Simulation summary

Crystal	Space group	Functional	Result	observed
NpAs	Fm-3m	MACE-MPA-0 (machine-learned potential)	average volume per atom 25 Å³/atom	volume 24.67 Å³/atom (diffraction)
Al2SiO5	Cmcm	DFT (LDA)	E<sub>form</sub> -3.3 eV atom⁻¹	Al2SiO5 (sillimanite, Pnma): formation enthalpy -2585.8 kJ/mol (298.15 K)
monoclinic Cu<sub>2</sub>InSb	P2<sub>1</sub>/m	DFT-r2SCAN	average volume per atom 18 Å³/atom	-
Sc2NiAl4Ge2	I4/mmm	WC	near-Fermi-level density of states (DOS, window half-width ≈ 0.2 eV) 0.355 states/eV per atom	-